{"compound": "Ag1 Al1 S1 Se1", "space_group": "I2_12_12_1", "method": "GAM", "energy of formation [eV/atom]": -0.36}
{"compound": "Bi5 Sn2 Sr4", "space_group": "P2/m", "method": "DFT (LDA)", "remark": "doubtful: it includes the strain energy of another functional's geometry", "energy of formation [eV/atom]": -0.63}
{"compound": "Cd4 La1 Mg2 Y1", "space_group": "P4/mmm", "method": "SevenNet-0 (machine-learned potential)", "energy of formation [eV/atom]": -0.33}
{"compound": "Pd5Sn", "space_group": "R32", "method": "DFT-r2SCAN", "energy of formation [eV/atom]": -0.35}
{"compound": "MgCdHg2S4", "space_group": "I-42m", "method": "DFT-HSE06", "energy of formation [eV/atom]": -0.68}
{"compound": "velikite (Cu2HgSnS4)", "method": "BEEF-vdW", "remark": "doubtful: it includes the strain energy of another functional's geometry", "energy of formation [eV/atom]": -0.30}
{"compound": "L12 ytterbium trialuminide", "method": "DFT (LDA)", "remark": "doubtful: it includes the strain energy of another functional's geometry", "energy of formation [eV/atom]": -0.26, "lab value": "formation enthalpy -130 kJ/mol (powder, direct calorimetry)"}
{"compound": "Al1 Ga1 S1 Se1 Te1", "space_group": "Cc", "method": "WC", "energy of formation [eV/atom]": -0.64}
{"compound": "Ag1 Cs2 F5", "space_group": "P4/mmm", "method": "DFT-HSE06", "energy of formation [eV/atom]": -1.99}
{"compound": "Fe1 Sb1 Zr1", "space_group": "P6_3mc", "method": "DFT-PBEsol", "energy of formation [eV/atom]": -0.48}
{"compound": "Co6PdPtNi", "space_group": "Cm", "method": "DFT-PBEsol", "energy of formation [eV/atom]": 0.01}
{"compound": "Cu4 Pd1 Pt3", "space_group": "Im-3m", "method": "N12", "remark": "doubtful: it includes the strain energy of another functional's geometry", "energy of formation [eV/atom]": -0.13}
{"compound": "Si4AsN3O2", "space_group": "P1", "method": "DFT-r2SCAN", "energy of formation [eV/atom]": -1.41}
{"compound": "Al1 B2 Mg2 Rh5", "space_group": "P4/mbm", "method": "DFT-HSE06", "energy of formation [eV/atom]": -0.92}
{"compound": "As5 Ga6 P1", "space_group": "C2", "method": "DFT-PBEsol", "energy of formation [eV/atom]": -0.33}
{"compound": "Co2 Pd1 Pt1 Si2", "space_group": "P4mm", "method": "DFT-HSE06", "remark": "doubtful: it includes the strain energy of another functional's geometry", "energy of formation [eV/atom]": -0.44}